Simulation summary

| compound | space group | case | method | remark | result | experiment |
|---|---|---|---|---|---|---|
| Fe4CoPt5 | P4/mmm | - | LDA | - | net moment 1.46 μB per atom | - |
| zinc iodide | - | nanosheet | vdW-DF-C09 | - | ionization potential 5.65 eV | - |
| In3Ga4As7 | R3m | - | PET-MAD-S 1.6 (machine-learned potential) | - | bulk modulus 59 GPa | - |
| Cu2Sb2Se5 | P-3m1 | - | PBE+D3(BJ) | - | density 6.639 g/cm³; mean distance to the nearest neighbour 2.666 Å; lattice constant a 3.830 Å; lattice constant c 15.07 Å; mean distance from the Se site to its first shell of neighbours 2.650 Å | - |
| PtPdSi2 | Pmn21 | at 3 GPa | r²SCAN | - | lattice constant a 3.520 Å; lattice constant b 5.568 Å; lattice constant c 6.002 Å; density 10.10 g/cm³; mean distance to the nearest neighbour 2.422 Å; shortest distance from Pd to its first shell of neighbours 2.412 Å | - |
| SiGe | Pmma | - | PBEsol | doubtful | mean electron mass 0.27 electron masses | - |
| Co3Ni4Cu | P4mm | - | PBE | - | volume 11.0 Å³ per atom | - |
| rock-salt titanium carbide | - | - | MACE-MPA-0 (machine-learned potential) | - | bulk modulus 275 GPa | bulk modulus = 242 GPa (rock-salt) |
| MoReTe4 | Cm | - | LDA | doubtful: it includes the strain energy of another functional's geometry | energy of formation -0.07 eV per atom | - |
| ScIn2AlO6 | R3 | R3-ordered, unlike-pair fraction 42% | PBE0 | - | theoretical band gap 5.25 eV | - |
| Al4As3PO16 | I-4 | -1.5% uniaxial strain along [001] | PBE | - | mean transverse strain 0.565 % | - |
| Sr3Ti2SnO9 | P4/mmm | +1.2% uniaxial strain along [100] | rigid-ion Morse (force field) | - | energy relative to the unstrained cell 1.083 meV/atom; uniaxial stress, positive in tension 2.276 GPa | - |
| ZnSc2Se2Te2 | C2 | - | PBEsol | - | density 4.474 g/cm³; mean distance to the nearest neighbour 2.549 Å; lattice constant a 8.389 Å; lattice constant b 11.87 Å; lattice constant c 5.758 Å; β of the conventional cell 132.6 ° | - |
| Li3Ni3VO8 | R-3m | - | PBE+U | - | volume 9.6 Å³ per atom | - |
| layered perovskite strontium orthotitanate | - | +1.5% (100) biaxial strain | r²SCAN+rVV10 | - | theoretical band gap 2.39 eV | unstrained Sr2TiO4 (I4/mmm): band gap = 3.52 eV (powder, 295 K, diffuse reflectance) |
| lead zirconate | Amm2 | -3% (001) biaxial strain | PBE | - | theoretical smallest direct gap 2.971 eV | - |